First-principles data

1. tetragonal lithium indate, zinc-on-lithium substitution, 25% Zn: PBE cell parameter a 4.472 Å, cell parameter along the c axis 9.366 Å, mean distance between the dopant and its 4 nearest neighbours 2.177 Å, atomic volume change ΔΩ/Ω0 2.799 %
2. Bi2O2Se (bismuth oxyselenide) in I4/mmm: r²SCAN cell parameter a 3.896 Å, cell parameter along the c axis 12.29 Å; vs observed: a = 3.891, c = 12.21 Å (quoted from Boller 1973)
3. MgAg2SiTe4 in C2: PBEsol cell parameter a 8.870 Å, b lattice parameter 12.30 Å, cell parameter along the c axis 6.273 Å, crystal density 5.342 g/cm^3, mean nearest-neighbour distance 2.620 Å, average nearest-neighbor distance around Si (CN = 4) 2.538 Å
4. TaNbCN in R3m, zirconium-on-niobium substitution, 1 in 7: PBE cell parameter a 3.160 Å, cell parameter along the c axis 15.56 Å, mean distance between the dopant and its 6 nearest neighbours 2.278 Å, atomic volume change ΔΩ/Ω0 0.750 %
5. NbVO5 (niobium vanadium oxide) in Cm: PBEsol cell parameter a 12.28 Å, b lattice parameter 3.699 Å, cell parameter along the c axis 3.999 Å, crystal density 4.093 g/cm^3, mean nearest-neighbour distance 1.765 Å, lattice angle β of the conventional cell 90.80 degrees
6. ordered KMg0.5Zn0.5F3 in Fm-3m: r²SCAN cell parameter a 8.026 Å
7. α-cristobalite germanium oxide in P4_12_12: PBE cell parameter a 5.097 Å, cell parameter along the c axis 7.304 Å, crystal density 3.662 g/cm^3; vs observed: a = 4.99, c = 7.06 Å (α-cristobalite type); GeO2 (α, tetragonal, P42/mnm): density = 6.239 g/cm³ (293 K)
8. ordered Hf0.5Zr0.25Ti0.25O2 in Pmm2, nitrogen-on-oxygen substitution (site 6 of 8), 12.5% N: PBE cell parameter a 3.964 Å, b lattice parameter 4.033 Å, cell parameter along the c axis 10.39 Å, mean distance between the dopant and its 3 nearest neighbours 2.115 Å, atomic volume change ΔΩ/Ω0 1.410 %
9. wurtzite MgSe in P63mc: PBEsol cell parameter a 4.219 Å, cell parameter along the c axis 6.782 Å, crystal density 3.280 g/cm^3, mean nearest-neighbour distance 2.569 Å, average nearest-neighbor distance around Se (CN = 4) 2.571 Å; vs observed: a = 4.145, c = 6.723 Å (hexagonal); MgSe (cubic): density = 4.2 g/cm³
10. Cd2ZnS3 in P3m1, Mg substituting for Cd (site 1 of 2), 1 in 8: PBE cell parameter a 4.057 Å, cell parameter along the c axis 10.01 Å, mean distance between the dopant and its 4 nearest neighbours 2.458 Å, atomic volume change ΔΩ/Ω0 -1.060 %
11. TiZrPTe2 in C2/m: PBE+D3(BJ) cell parameter a 19.03 Å, b lattice parameter 3.691 Å, cell parameter along the c axis 6.408 Å, crystal density 6.315 g/cm^3, mean nearest-neighbour distance 2.642 Å, lattice angle β of the conventional cell 96.38 degrees
12. defect chalcopyrite zinc indium selenide, hafnium-on-indium substitution (site 1 of 2), under -1% of biaxial strain in the (001) plane, 25% Hf: PBE cell parameter a 5.751 Å, cell parameter along the c axis 12.22 Å, mean distance between the dopant and its 4 nearest neighbours 2.551 Å, atomic volume change ΔΩ/Ω0 2.831 %
13. Hf2CuAl3 intermetallic in Cm: PBEsol cell parameter a 9.707 Å, b lattice parameter 4.289 Å, cell parameter along the c axis 6.217 Å
14. Mg2SnSiN4 in I-4, Cu substituting for Mg (site 1 of 2), 1 in 8: PBEsol cell parameter a 4.704 Å, cell parameter along the c axis 8.753 Å, mean distance between the dopant and its 4 nearest neighbours 2.080 Å, atomic volume change ΔΩ/Ω0 -0.773 %
15. Ge2BiSb3Te8 in P1: PBEsol cell parameter a 4.303 Å, b lattice parameter 7.333 Å, cell parameter along the c axis 13.25 Å
16. WMoSTe3 in P3m1: rev-vdW-DF2 cell parameter a 3.436 Å, cell parameter along the c axis 13.66 Å
17. ScGa2AlO6 (scandium gallium aluminum oxide) in R3, cadmium-on-gallium substitution (site 2 of 2), 1 in 8: PBEsol cell parameter a 5.085 Å, cell parameter along the c axis 13.53 Å, mean distance between the dopant and its 6 nearest neighbours 2.208 Å, atomic volume change ΔΩ/Ω0 2.652 %
18. ordered Hf0.5Ti0.5O2 in Pc: PBE cell parameter a 4.976 Å, b lattice parameter 4.985 Å, cell parameter along the c axis 5.367 Å, crystal density 7.292 g/cm^3, mean nearest-neighbour distance 1.924 Å, lattice angle β of the conventional cell 96.62 degrees; vs observed: Hf0.5Ti0.5O2 (Pbcn): density = 7.21 g/cm³
19. MgInAlO4 (magnesium indium aluminum oxide) in R3m: PBEsol cell parameter a 3.284 Å, cell parameter along the c axis 25.16 Å
20. PbSn2SSe2 in P3m1, bismuth-on-lead substitution, 1 in 4: r²SCAN cell parameter a 4.288 Å, cell parameter along the c axis 10.30 Å, mean distance between the dopant and its 6 nearest neighbours 2.949 Å, atomic volume change ΔΩ/Ω0 -0.065 %
21. MgZn5S3Se3 in P3m1, copper-on-zinc substitution (site 1 of 5), 1 in 15: PBEsol cell parameter a 3.903 Å, cell parameter along the c axis 19.31 Å, mean distance between the dopant and its 4 nearest neighbours 2.349 Å, atomic volume change ΔΩ/Ω0 -0.678 %
22. 2H-WSSe: r²SCAN+D3(BJ) cell parameter a 3.231 Å, cell parameter along the c axis 12.72 Å, crystal density 8.518 g/cm^3, mean nearest-neighbour distance 2.448 Å, average spacing between adjacent layers 6.359 Å
23. monoclinic As2Se3 in P21/c: r²SCAN+D3(BJ) cell parameter a 4.338 Å, b lattice parameter 9.997 Å, cell parameter along the c axis 12.79 Å, crystal density 4.908 g/cm^3, mean nearest-neighbour distance 2.406 Å, lattice angle β of the conventional cell 109.3 degrees; vs observed: a = 4.284 Å (X-ray diffraction, on the paper's own axes), density = 4.85 g/cm³ (monoclinic, single crystal, 293 K)
24. PdNiGeSi in Pmn21: PBE cell parameter a 3.413 Å, b lattice parameter 5.613 Å, cell parameter along the c axis 6.043 Å, crystal density 7.625 g/cm^3, mean nearest-neighbour distance 2.394 Å, min. internuclear distance 2.352 Å
25. Sc2InN3 (scandium indium nitride) in C2/m, carbon-on-nitrogen substitution (next to 1 In and 5 Sc), 8.33% C: PBE cell parameter a 16.86 Å, b lattice parameter 3.262 Å, cell parameter along the c axis 5.586 Å, mean distance between the dopant and its 6 nearest neighbours 2.298 Å, atomic volume change ΔΩ/Ω0 0.938 %
26. Zr2Pt3S2Se8 in P-3m1, chlorine-on-sulfur substitution, 1 in 6: PBE+D3(BJ) cell parameter a 3.714 Å, cell parameter along the c axis 27.11 Å, mean distance between the dopant and its 3 nearest neighbours 2.720 Å, atomic volume change ΔΩ/Ω0 0.539 %
27. ordered TaWGe1.5Si2.5 in Pm, aluminum-on-silicon substitution (site 4 of 5), 20% Al: r²SCAN cell parameter a 4.705 Å, b lattice parameter 4.649 Å, cell parameter along the c axis 8.097 Å, mean distance between the dopant and its 10 nearest neighbours 2.715 Å, atomic volume change ΔΩ/Ω0 1.489 %
28. ordered Ga0.25Al0.75Sb in Pm: r²SCAN cell parameter a 7.171 Å, b lattice parameter 4.353 Å, cell parameter along the c axis 7.530 Å, crystal density 4.505 g/cm^3, mean nearest-neighbour distance 2.667 Å, lattice angle β of the conventional cell 90.01 degrees
29. CoNiSi4 (cobalt nickel silicide) in R-3m: r²SCAN cell parameter a 3.767 Å, cell parameter along the c axis 18.50 Å
30. B6Sb5N in P31m: PBE cell parameter a 6.141 Å, cell parameter along the c axis 5.797 Å
31. spinel disodium molybdate: r²SCAN cell parameter a 9.067 Å; vs observed: a = 9.12 Å (spinel)
32. MgAg in R-3m, Zn substituting for Mg, 12.5% Zn: PBEsol cell parameter a 2.989 Å, cell parameter along the c axis 13.71 Å, mean distance between the dopant and its 12 nearest neighbours 2.909 Å, atomic volume change ΔΩ/Ω0 -2.328 %